Simulation summary

GFN1-xTB (tight binding) run on In₅GaP₅As in P3m1, No. 156, under biaxial strain of +2% in the (11-20) plane (remark: without LO-TO splitting) finished: highest phonon wavenumber at q = 0 (without LO–TO splitting) = 346 cm⁻¹
PBEsol run on LaCuTe in P4/nmm, No. 129 (remark: without LO-TO splitting) finished: highest phonon wavenumber at q = 0 (without LO–TO splitting) = 149 cm⁻¹
PBEsol+D3(BJ) run on Ba2MgO3 in Immm (remark: without LO-TO splitting) finished: highest phonon wavenumber at q = 0 (without LO–TO splitting) = 430 cm⁻¹
HSE06 run on Cs3TeO4H in P-43m (remark: without LO-TO splitting) finished: highest phonon wavenumber at q = 0 (without LO–TO splitting) = 802 cm⁻¹
HSEsol run on AuPd4 in I4/mmm (remark: without LO-TO splitting) finished: highest phonon wavenumber at q = 0 (without LO–TO splitting) = 210 cm⁻¹
HSE06 run on La₂Zn₂AsSbO₂ in P4mm, No. 99 (remark: without LO-TO splitting) finished: highest phonon wavenumber at q = 0 (without LO–TO splitting) = 413 cm⁻¹
PBEsol run on K2ThSnSeS3 in Pm (remark: without LO-TO splitting) finished: highest phonon wavenumber at q = 0 (without LO–TO splitting) = 275 cm⁻¹
PBEsol run on wurtzite BP in P63mc (remark: without LO-TO splitting) finished: highest phonon wavenumber at q = 0 (without LO–TO splitting) = 807 cm⁻¹ [lab value: BP (zinc blende, F-43m): highest zone-centre phonon = 794 cm⁻¹ (300 K, Raman scattering)]
MACE-MPA-0 (machine-learned potential) run on MnCaSe2 in R-3m (remark: not the ground state; without LO-TO splitting) finished: highest phonon wavenumber at q = 0 (without LO–TO splitting) = 207 cm⁻¹
PET-OMAD-S (machine-learned potential) run on SrPt2ZnCd in I-4m2 (remark: without LO-TO splitting) finished: highest phonon wavenumber at q = 0 (without LO–TO splitting) = 168 cm⁻¹
r²SCAN+D3(BJ) run on Ti₃S₂Se₄ in P3m1, No. 156, under biaxial strain of -1% in the (0001) plane (remark: without LO-TO splitting) finished: highest phonon wavenumber at q = 0 (without LO–TO splitting) = 375 cm⁻¹
MACE-MPA-0 (machine-learned potential) run on MgAlIn₂ in I-4m2, No. 119, under biaxial strain of +1.5% in the (001) plane (remark: without LO-TO splitting) finished: highest phonon wavenumber at q = 0 (without LO–TO splitting) = 175 cm⁻¹
r2SCAN run on Ni₂AgCuIn₂ in P3m1, No. 156, under biaxial strain of -1% in the (11-20) plane (remark: without LO-TO splitting) finished: highest phonon wavenumber at q = 0 (without LO–TO splitting) = 215 cm⁻¹
PBEsol run on W₂TiSi₂C₅ in R3m, No. 160, +3% axial strain in the [0001] direction (remark: without LO-TO splitting) finished: highest phonon wavenumber at q = 0 (without LO–TO splitting) = 774 cm⁻¹
PBEsol run on Ba₂ScO₃F in P4/nmm, No. 129 (remark: without LO-TO splitting) finished: highest phonon wavenumber at q = 0 (without LO–TO splitting) = 588 cm⁻¹
PBEsol run on MgZn₅S₄Te₂ in Cm, No. 8 (remark: without LO-TO splitting) finished: highest phonon wavenumber at q = 0 (without LO–TO splitting) = 344 cm⁻¹
r2SCAN run on AgSnF6 in P-1 (remark: without LO-TO splitting) finished: highest phonon wavenumber at q = 0 (without LO–TO splitting) = 598 cm⁻¹
SevenNet-0 (machine-learned potential) run on Al₅P₃NSb in R3m, No. 160 (remark: without LO-TO splitting) finished: highest phonon wavenumber at q = 0 (without LO–TO splitting) = 600 cm⁻¹
optB88-vdW run on Al₃InSe₄ in Pm-3m, No. 221, +1.6% axial strain in the [110] direction (remark: without LO-TO splitting) finished: highest phonon wavenumber at q = 0 (without LO–TO splitting) = 176 cm⁻¹
PBEsol run on SrMgAg in I4/mmm, No. 139 (remark: without LO-TO splitting) finished: highest phonon wavenumber at q = 0 (without LO–TO splitting) = 231 cm⁻¹
r2SCAN run on Mg₃BeSTe₃ in R3m, No. 160 (remark: without LO-TO splitting) finished: highest phonon wavenumber at q = 0 (without LO–TO splitting) = 414 cm⁻¹
BEEF-vdW run on Ru₂Ge in Fm-3m, No. 225 (remark: without LO-TO splitting) finished: highest phonon wavenumber at q = 0 (without LO–TO splitting) = 262 cm⁻¹
HSE06 run on CsVBr₆ in C2/m, No. 12 (remark: without LO-TO splitting) finished: highest phonon wavenumber at q = 0 (without LO–TO splitting) = 251 cm⁻¹
SevenNet-0 (machine-learned potential) run on ZrMoZn4 in F-43m (remark: without LO-TO splitting) finished: highest phonon wavenumber at q = 0 (without LO–TO splitting) = 324 cm⁻¹
PET-OMat-S (machine-learned potential) run on Mg3La in Pm-3m (remark: without LO-TO splitting) finished: highest phonon wavenumber at q = 0 (without LO–TO splitting) = 190 cm⁻¹
PBEsol run on Ca₃AsF₃ in P2₁/m, No. 11 (remark: without LO-TO splitting) finished: highest phonon wavenumber at q = 0 (without LO–TO splitting) = 456 cm⁻¹
PET-OMAD-S (machine-learned potential) run on LuTi₂Ga₄ in I4/mmm, No. 139 (remark: without LO-TO splitting) finished: highest phonon wavenumber at q = 0 (without LO–TO splitting) = 291 cm⁻¹
r2SCAN run on monoclinic In₂Ge₂O₇, under biaxial strain of +1% in the (001) plane (remark: without LO-TO splitting) finished: highest phonon wavenumber at q = 0 (without LO–TO splitting) = 1011 cm⁻¹
WC run on Cu₂TiP₂ in P-3m1, No. 164 (remark: without LO-TO splitting) finished: highest phonon wavenumber at q = 0 (without LO–TO splitting) = 352 cm⁻¹
MACE-MPA-0 (machine-learned potential) run on In₂Ga₂AsP₂Sb in P2, No. 3, (100) in-plane biaxial strain of +2%, no out-of-plane cell relaxation (remark: without LO-TO splitting) finished: highest phonon wavenumber at q = 0 (without LO–TO splitting) = 293 cm⁻¹
PBEsol run on InAlPAs in Pmm2, No. 25, under biaxial strain of +2% in the (001) plane (remark: without LO-TO splitting) finished: highest phonon wavenumber at q = 0 (without LO–TO splitting) = 386 cm⁻¹
HSEsol run on ZrAuCuZn in F-43m, No. 216 (remark: without LO-TO splitting) finished: highest phonon wavenumber at q = 0 (without LO–TO splitting) = 199 cm⁻¹